Computed values

With vdW-DF, we obtain for WMoC (112̄0) (space group P3m1) (d_slab = 7.6 Å) an electron work function of 3.93 eV.

With DFT-PBE, we obtain for Ge₂SiC₃ (010) (space group Cm) (d_slab = 8.0 Å) an electron work function of 4.58 eV.

With RPBE, we obtain for ordered W₀.₅Mo₀.₅Si₂ (100) (space group C2/m) (d_slab = 7.8 Å) an electron work function of 4.36 eV.

Calculations on B20 CoGe (001) (space group P2₁3) (d_slab = 9.3 Å) with WC yield an electron work function of 4.58 eV.

With revPBE, we obtain for a slab cut parallel to the (001) plane of Co₂GaAs (ca. 9 Å thick, in the ordered crystal's own setting) (remark: doubtful) an electron work function of 4.22 eV.

Calculations on the (100) surface of CoCu2 (space group C2/m) (6.1 Å film) with DFT-PBEsol yield an electron work function of 5.06 eV.

With DFT-PBE, we obtain for the (010) surface of Ni2Ge (space group Pnma) (5.8 Å film) an electron work function of 4.75 eV.

Calculations on a two-dimensional structure of vulcanite (CuTe) (2 ML) with DFT (LDA) yield an electron work function of 4.59 eV.

With DFT-r2SCAN, we obtain for Heusler Ru₂FeSn (110) (d_slab = 8.7 Å) (remark: doubtful) an electron work function of 4.48 eV.

Calculations on SrScSn₂Si₂ (010) (space group Amm2) (d_slab = 4.2 Å) with DFT-PBEsol yield an electron work function of 3.29 eV.

Calculations on the (111) surface of CdH2 (space group Fm-3m) (11.7 Å film) with DFT-PBEsol (remark: doubtful: the cells may differ in a second way, such as a distortion that only some of them made, so their differences needn't come from the stated change) yield an electron work function of 4.18 eV.

Calculations on AgCuAl₂ (112̄0) (space group R3m) (d_slab = 7.2 Å) with DFT-PBEsol yield an electron work function of 4.08 eV.

With DFT-r2SCAN, we obtain for In₂GaAsSb₂ (010) (space group Imm2) (d_slab = 5.7 Å) an electron work function of 5.05 eV.

With SCAN, we obtain for RuAl₂ (110) (space group I4/mmm) (d_slab = 4.4 Å) an electron work function of 4.59 eV.

With DFT-PBEsol, we obtain for δ′-NbN (101̄0) (d_slab = 5.2 Å) an electron work function of 3.03 eV. When NbN (phase not stated) is measured, the work function is 3.92 eV.

Calculations on ε-Au₃In (100) (d_slab = 4.7 Å) with DFT-PBE yield an electron work function of 4.63 eV.

Calculations on a two-dimensional structure of MoSTe (space group R3m) (2 ML) with rVV10 (remark: doubtful) yield an electron work function of 5.88 eV.

Calculations on pyrite PdSe₂ (001) (d_slab = 15.8 Å) with DFT-PBEsol yield an electron work function of 4.89 eV. Experiment gives PdSe2 (puckered pentagonal layered, Pbca) a work function of 4.88 eV (film, 20 layers, Kelvin probe force microscopy).

With DFT-r2SCAN, we obtain for Pt₂Si₃ (0001) (space group P6₃/mmc) (d_slab = 12.1 Å) an electron work function of 4.33 eV.

Calculations on AuCuSn₂ (101̄0) (space group P3̄m1) (d_slab = 14.7 Å) with DFT-PBEsol yield an electron work function of 4.33 eV.

Calculations on the (100) surface of Na2LiTe3 (space group Cmcm) (21.1 Å film) with DFT-PBE yield an electron work function of 3.72 eV.

Calculations on NiSi (010) (space group Pmmn) (d_slab = 8.1 Å) with BLYP yield an electron work function of 4.32 eV. In experiments on NiSi (Pnma), the work function is 4.84 eV (approximate value).

With PW91, we obtain for AgSe (110) (space group F4̄3m) (d_slab = 10.5 Å) an electron work function of 5.86 eV.

With PBE+D3(BJ), we obtain for a two-dimensional structure of HfVSe₄ (space group P2/m) (thickness 1 layer) an electron work function of 5.34 eV.

With optB86b-vdW, we obtain for a slab cut parallel to the (001) plane of In (t ≈ 7 Å, outermost In atoms replaced with Sn) (remark: doubtful) an electron work function of 3.97 eV.

With DFT-r2SCAN, we obtain for a two-dimensional structure of NbSe₂ (space group P6₃/mmc) (2 ML) an electron work function of 5.72 eV. As measured, NbSe2 (P63/mmc) has a work function of 5.9 eV.

Calculations on a slab cut parallel to the (112̄0) plane of Ni (film thickness ~8 Å) with DFT (LDA) yield an electron work function of 4.87 eV.

With DFT-r2SCAN, we obtain for PtCuAl₄ (101) (space group P4/mmm) (d_slab = 10.1 Å) an electron work function of 4.12 eV.

Calculations on TiTaC₂ (101̄0) (space group R3̄m) (d_slab = 3.6 Å) with DFT-PBE yield an electron work function of 3.65 eV.

With revPBE+D3(BJ), we obtain for Cu₃Ga (0001) (space group P6₃/mmc) (d_slab = 4.3 Å) an electron work function of 4.40 eV.

With DFT-PBE, we obtain for VTaC₂ (110) (space group P4/mmm) (d_slab = 4.4 Å) an electron work function of 3.57 eV.

With DFT-PBEsol, we obtain for Ga₄C₃ (112̄0) (space group R3̄m) (d_slab = 5.1 Å) an electron work function of 4.44 eV.